DFT results

[HSE06] rock-salt SnSe (Fm-3m), (001) surface, 15.0 Å film: ionization potential (IP) = 4.11 eV [experiment: SnSe (orthorhombic (GeS-type, Pnma)): ionisation energy = 4.92 eV ((100) face, XPS secondary cut-off)]
[PBE+D3(BJ)] CuAlI₄ (C2/m, No. 12), 2D sheet, 1 layer: E_vac − E_CBM = 4.16 eV